Calculated properties

We ran PET-OMat-S (machine-learned potential) on Ge₂Si in C2/m (under an applied pressure of 8 GPa) (remark: without LO-TO splitting) and found that its ω_max(Γ) is 505 1/cm.

We ran DFT (PBE) on Co2FeSi in Fm-3m and found that its magnetic moment per atom is 1.36 Bohr magnetons per atom. In experiments on it, the saturation moment per atom is 1.492 μB (L2_1 Heusler, 5 K, SQUID magnetometry).

We ran r2SCAN meta-GGA on Sr₂MnSbO₆ in I4/mmm and found that its magnetic moment per atom is 0.40 Bohr magnetons per atom.

When CsFe₂SiAs in I4mm (AFM stacking of FM (001) layers) is calculated with DFT (PBEsol), the DOS within ~0.4 eV of E_F is 0.799 states/eV per atom, the maximum local spin moment is 1.350 Bohr magnetons and the total energy with respect to the ferromagnetically initialised solution is -3.39 meV per Fe atom.

When PbCdSe₂ in R3̄m is calculated with SevenNet-0 (machine-learned potential), the average volume per atom is 26.7 Å³ per atom.

We ran DFT (PBEsol) on EuGeN₂ in P3m1 (under biaxial strain of +2% in the (0001) plane, other dimensions fixed) and found that its average nearest-neighbour interatomic distance is 2.007 angstrom, its d_min(Eu–first shell) is 2.273 angstrom and its longest Eu bond length in the first coordination shell is 2.519 angstrom.

When bcc V is calculated with rev-vdW-DF2, the DOS within ~0.2 eV of E_F is 1.775 states/eV per atom and the mean Fermi speed is 3.979 10⁵ m/s.

When BaSr₂Ru₃O₉ in P4/mmm is calculated with DFT (PBE), the lattice parameter a is 3.994 angstrom, the lattice constant c is 11.96 angstrom, the volumetric mass density is 6.612 g/cc and the average nearest-neighbour interatomic distance is 2.151 angstrom.

We ran HSE06@PBE on a two-dimensional crystal of Sb₂Te₂Se (strained +1% along both in-plane axes) and found that its calculated direct band gap is 1.329 eV.

When BaAl₂HfO₆ in P4/mmm is calculated with WC, the effective mass of electrons is 0.54 m_0.

We ran PBEsol+D3(BJ) on wurtzite AlAs in P63mc (+3% biaxial strain in the (0001) plane, other dimensions held) and found that its calculated band gap is 1.25 eV. When unstrained AlAs (F-43m) is measured, the band gap is 2.16 eV.

We ran DFT (PBE) on Ti₂SiGe in C2/m and found that its d_min(Ti–first shell) is 2.591 angstrom and its longest Ti bond length in the first coordination shell is 3.118 angstrom.

When Au4PbGeP4 in Amm2 is calculated with DFT (PBEsol), the DOS within ~0.2 eV of E_F is 0.333 states/eV per atom.

We ran HSE06@PBE on cubic perovskite YAlO₃ (under an applied pressure of 15 GPa) and found that its calculated band gap is 4.79 eV.

When Mg4Se3S in Pm-3m is calculated with PBE0@PBE, the calculated direct band gap is 3.446 eV.

We ran DFT (PBE) on layered hexagonal ScN and found that its average volume per atom is 13.5 Å³ per atom. Experiment gives ScN (Fm-3m) a volume of 10.94 Å³/atom (diffraction).